| Formula | Space group | Functional | Bulk modulus [GPa] | lab value |
|---|---|---|---|---|
| FrLuSe<sub>2</sub> | R-3m, rhombohedral | PET-MAD-S 1.6 (machine-learned potential) | 34 | - |
| BaPbWO<sub>6</sub> | P312, trigonal | HSE06 | 81 | - |
| Na3VO4 | P-43m | vdW-DF | 46 | - |
| InCu3O2 | R-3m | PBEsol | 58 | - |
| LuScCu<sub>2</sub>O<sub>2</sub>Te<sub>2</sub> | P4mm, tetragonal | PBEsol+U+D3(BJ)-ATM | 97 | - |
| PdTeO<sub>4</sub> | C2/c, monoclinic | PBEsol | 33 | - |
| YVO4 | I41/amd | r2SCAN | 141 | bulk modulus 130 GPa (powder, high-pressure X-ray diffraction in nitrogen) |
| Zr<sub>2</sub>PdN | R-3m, rhombohedral | PBEsol | 175 | - |
| CaMg5Bi4 | P-3m1 | r2SCAN | 40 | - |
| Sr<sub>2</sub>CdSn<sub>3</sub> | Cm, monoclinic | PBEsol | 40 | - |
| CsK<sub>2</sub>P | Fm-3m, cubic | LDA | 21 | - |
| Hf<sub>3</sub>Nb<sub>3</sub>Au<sub>2</sub> | R32, rhombohedral | PET-OMAD-S (machine-learned potential) | 151 | - |
| Pb<sub>5</sub>GeTe<sub>6</sub> | C2/m, monoclinic | PET-MAD-S 1.6 (machine-learned potential) | 39 | - |
| Cu<sub>2</sub>ZnPbS<sub>4</sub> | I-42m, tetragonal | SevenNet-0 (machine-learned potential) | 62 | - |
| MgCu<sub>2</sub>Ga | Fm-3m, cubic | PBEsol | 104 | - |
| CsRbCaCl2Br2 | I4mm | PBEsol | 18 | - |